Computed values

We ran DFT-r2SCAN on trigonal BaMnO3 (P-3m1, trigonal) (remark: not the ground state) and found that its V/N is 12.5 A^3/atom. In experiments on BaMnO3 (P63/mmc), the volume is 13.54 Å³/atom (diffraction).

We ran DFT-HSE06 on hexagonal ZrIrSi (P-62m, hexagonal) (remark: doubtful: it includes the strain energy of another functional's geometry) and found that its E_f is -1.26 eV/atom.

When monoclinic FeTi2Si2 (C2/m, monoclinic) (ε_biax = -2% in the (001) plane) is calculated with AM05, the DOS within ~0.2 eV of EF is 0.533 states/eV per atom.

When orthorhombic CO2 (Pbcn, orthorhombic) is calculated with DFT (LDA), the direction-averaged hole mass mh (harmonic mean) is 2.508 mₑ.

When orthorhombic Sc3Sb2Se (Immm, orthorhombic) is calculated with DFT-HSE06 (remark: without LO-TO splitting), the highest Γ-point phonon frequency is 250 1/cm.

When MnP-type MoAs (ε_biax = +2% in the (001) plane) is calculated with DFT-r2SCAN, the DOS within ~0.2 eV of EF is 0.564 states/eV per atom, the strain energy is 9.123 meV/atom and the average in-plane normal stress (+ tensile, − compressive) is 4.263 GPa.

When BiGaTe3 (R3m) is calculated with DFT-r2SCAN, the V/N is 29.8 A^3/atom.

When triclinic C28H12F4N4O2S2 (P-1, triclinic) (under 2 GPa) is calculated with rVV10 (remark: without LO-TO splitting), the highest Γ-point phonon frequency is 3141 1/cm.

When triclinic MgMn2NbO6 (P1, triclinic) is calculated with DFT-HSE06, the E_f is -2.40 eV/atom.

When hexagonal Sc3SnO2 (P63/mmc, hexagonal) is calculated with DFT-HSE06, the V/N is 14.6 A^3/atom.

When KHgNO3Cl2 (P63/mmc) is calculated with DFT-HSE06, the computed direct gap Eg,dir is 5.139 eV.

We ran DFT-HSE06 on trigonal NbWMn4 (P-3m1, trigonal) (ε_biax = +3% in the (0001) plane) (remark: doubtful: the average over energy may be far from the value at the Fermi level itself, and can even change the other way) and found that its DOS within ~0.4 eV of EF is 0.888 states/eV per atom.

When monoclinic Y6As2SbBi3 (C2/m, monoclinic) (ε = -4.5% along [100], all other strain components zero) is calculated with DFT-PBEsol, the computed electronic band gap is 0.00 eV.

We ran DFT-r2SCAN on Nb4CoPt3Al4 (Pm) and found that its computed electronic band gap is 0.00 eV.

We ran DFT-r2SCAN on V2Ni3Zn (P4/mmm) and found that its volumetric mass density is 8.182 g/cm^3, its mean nearest-neighbour (NN) spacing is 2.530 angstrom, its a-axis length is 2.549 angstrom, its cell parameter along the c axis is 10.72 angstrom and its average distance from the Ni site to its 12 nearest neighbors is 2.542 angstrom.

We ran DFT-r2SCAN on monoclinic Ti3PtSi4 (Pm, monoclinic) (uniaxial strain ε = +0.75% along [001]) and found that its V/N is 14.8 A^3/atom.

We ran DFT-HSE06 on tetragonal InBi (P4/nmm, tetragonal) (uniaxial strain ε = +2% along [110]) and found that its computed electronic band gap is 0.00 eV.

We ran DFT-PBEsol on orthorhombic Mn14FeAl (Amm2, orthorhombic) (remark: doubtful) and found that its volumetric mass density is 8.392 g/cm^3, its mean nearest-neighbour (NN) spacing is 2.367 angstrom, its a-axis length is 8.013 angstrom, its cell parameter along the b axis is 4.882 angstrom, its cell parameter along the c axis is 8.618 angstrom and its average distance from the Al site to its 12 nearest neighbors is 2.502 angstrom.

We ran r²SCAN0 on monoclinic Ga4SeS3 (Cm, monoclinic) and found that its computed direct gap Eg,dir is 3.131 eV.

When La3O4At (P4/mmm) is calculated with DFT-PBEsol, the median optical transition energy E_med is 6.711 eV.

We ran rev-vdW-DF2 on hexagonal MoS2 (P-6m2, hexagonal) (under 2 GPa) and found that its lowest photon energy hν with α ≥ 10 μm⁻¹ is 1.958 eV, its R(589 nm) is 44.86 %, its n at 589 nm is 4.955, its extinction coefficient κ (λ = 589 nm) is 0.695, its n at 193 nm is 1.425 and its extinction coefficient κ (λ = 193 nm) is 2.234. In the lab, MoS2 (molybdenite, P63/mmc) at ambient pressure shows a refractive index of 4.7 (at 589.3 nm).

We ran DFT-PBEsol on monoclinic MoSn3S5Se3 (Cm, monoclinic) and found that its DOS within ~0.4 eV of EF is 0.474 states/eV per atom.

We ran DFT-r2SCAN on monoclinic In3GaTeS3 (Pm, monoclinic) and found that its V/N is 26.1 A^3/atom.

When hexagonal NaNbS2 (P-6m2, hexagonal) is calculated with B1WC, the computed direct gap Eg,dir is 2.108 eV.